Crystal & Symmetry & System & Theory & Remark & Highest optical phonon frequency at Γ [cm^-1] & experimental value \\
\hline
Heusler MgNi2Sb & - & - & PET-OMat-S (machine-learned potential) & without LO-TO splitting & 270 & - \\
rhombohedral Y2CoTiO6 & R-3 & - & PET-OMat-S (machine-learned potential) & without LO-TO splitting & 688 & - \\
monoclinic ordered LiGaSe1.5Te0.5 & C2 & - & DFT-PBEsol & without LO-TO splitting & 346 & - \\
triclinic C3F6 & P-1 & at 4 GPa & rVV10 & without LO-TO splitting & 1767 & - \\
cubic magnesium sulphide & F-43m & - & DFT (r2SCAN) & doubtful: two programs disagree under PBEsol; without LO-TO splitting & 336 & MgS (Fm-3m): highest zone-centre phonon = 240 cm⁻¹ (infrared spectroscopy) \\
tetragonal La3Ni2S6 & I4/mmm & - & DFT-PBEsol & without LO-TO splitting & 309 & - \\
Ba2HfOS3 & Immm & - & DFT-PBEsol & without LO-TO splitting & 396 & - \\
La4Ru3Cu & Pmm2 & - & PET-OMat-S (machine-learned potential) & without LO-TO splitting & 172 & - \\
tetragonal Zr4RhGa & P4/mcc & - & PET-OMat-S (machine-learned potential) & without LO-TO splitting & 218 & - \\
InGa2Al4P7 & Imm2 & - & PET-OMAD-S (machine-learned potential) & without LO-TO splitting & 466 & - \\
hexagonal CsRbPdGe2 & P-6m2 & - & DFT (r2SCAN) & without LO-TO splitting & 386 & - \\
hexagonal SrMn2Al9 & P6/mmm & - & PET-OMat-S (machine-learned potential) & doubtful: it relaxed to a cell whose proportions differ from the given one's by over 8%; without LO-TO splitting & 428 & - \\
tetragonal Sr2NiH4 & I4/mmm & - & DFT-PBEsol & without LO-TO splitting & 1772 & - \\
cubic Cr6NiPt & Pm-3 & - & PET-OMat-S (machine-learned potential) & without LO-TO splitting & 280 & - \\
Lu2Co3NiSi4 & C222 & - & PET-OMat-S (machine-learned potential) & without LO-TO splitting & 436 & - \\
orthorhombic ordered Hf0.5Zr0.5WSi & Amm2 & - & MACE-MPA-0 (machine-learned potential) & without LO-TO splitting & 374 & - \\
tetragonal TiCoAgAl & I-4m2 & - & vdW-DF-cx & without LO-TO splitting & 353 & - \\
tetragonal Ta2RuGe2 & P4/mbm & - & PET-OMat-S (machine-learned potential) & without LO-TO splitting & 315 & - \\
LiSmAg2P2 & P-3m1 & - & PET-OMat-S (machine-learned potential) & without LO-TO splitting & 312 & - \\
cubic CdPtSn & F-43m & - & MACE-MPA-0 (machine-learned potential) & without LO-TO splitting & 123 & - \\
orthorhombic Cu2Au3Sb & Cmmm & - & HSE12s & without LO-TO splitting & 142 & - \\
trigonal TiPtSe4 & P-3m1 & - & GFN1-xTB (tight binding) & doubtful: it relaxed to a cell whose proportions differ from the given one's by over 8%; without LO-TO splitting & 247 & - \\
tetragonal Nb3Si2 & P4/mbm & - & PET-OMat-S (machine-learned potential) & without LO-TO splitting & 445 & - \\
hexagonal VInO3 & P63/mmc & - & MACE-MPA-0 (machine-learned potential) & without LO-TO splitting & 663 & - \\